Computed values

| Formula | Space group | System | Functional | Remark | Result | experimental value |
|---|---|---|---|---|---|---|
| Al4GaN5 | I-4 | (100) slab, 13.9 Å slab | HSEsol | - | valence band maximum below the vacuum level 6.52 eV | - |
| Sc3C | R-3m | - | vdW-DF2 | - | D(E) averaged from about 0.4 eV below to about 0.4 eV above EF 1.214 states/eV per atom | - |
| AuCu3-type Pb3U | - | - | LDA (VWN) | not the ground state | D(E) averaged from about 0.2 eV below to about 0.2 eV above EF 2.624 states/eV per atom; average electron speed at the Fermi level 1.401 10⁵ m/s; spin polarization P close to the Fermi level 67.75 %; largest atomic spin magnetic moment 2.193 μB | ordered moment 1.7 μB (for U, roughly) |
| RuLaNAs | P4/nmm | - | HSE06 | - | D(E) averaged from about 0.4 eV below to about 0.4 eV above EF 0.272 states/eV per atom | - |
| Zr2FePd9 | P4/mmm | - | r²SCAN+rVV10 | - | D(E) averaged from about 0.4 eV below to about 0.4 eV above EF 0.349 states/eV per atom; spin polarization P close to the Fermi level -24.46 %; largest atomic spin magnetic moment 3.705 μB | - |
| Mo2CrRuN4 | P-3m1 | (10-10) surface, 4.9 Å film | HSE06 | - | D(E) averaged from about 0.2 eV below to about 0.2 eV above EF 0.308 states/eV per atom | - |
| TiHfSi2O8 | Immm | neutral Si on the Ti site (Si_Ti), supercell size: 48 atoms | r2SCAN | - | calculated largest energy gap near the Fermi level 1.933 eV; calculated E_gap (HOMO-LUMO) 1.933 eV | - |
| Al2Rh3W | P4/mmm | - | HSE06 | - | D(E) averaged from about 0.4 eV below to about 0.4 eV above EF 0.222 states/eV per atom | - |
| AlMn2O6 | - | thin (10-10)-oriented layer, thickness ≈ 8 Å, indices referred to the ordered cell | r2SCAN | - | net magnetic moment μ 0.56 Bohr magnetons per atom | - |
| Sn2NbHfS8 | P3m1 | - | r²SCAN+D3(BJ) | - | D(E) averaged from about 0.4 eV below to about 0.4 eV above EF 0.189 states/eV per atom | - |
| Ba2Li2PSb | P-6m2 | (11-20) slab, 7.0 Å slab | SCAN+rVV10 | - | conduction band minimum below the vacuum level 2.27 eV | - |
| Al13Ba7 | P-3m1 | Ba-site La (La_Ba) (site 2 of 4), on 1 of 14 sublattice sites | N12 | - | D(E) averaged from about 0.4 eV below to about 0.4 eV above EF 0.489 states/eV per atom | - |
| AlCu2Co | R3m | - | HSE06 | - | net magnetic moment μ 0.46 Bohr magnetons per atom | - |
| GaCu2Y3Mg3 | P-62m | - | PET-OMat-S (machine-learned potential) | - | atomic volume 22.0 Å³/atom | - |
| InCu2Hf | - | thin (110)-oriented layer, with a thickness of about 9 Å | PBEsol | - | calculated band-gap energy 0.00 eV | - |
| CsNaPtAs2 | Cmcm | - | PBEsol | - | atomic volume 26.6 Å³/atom | - |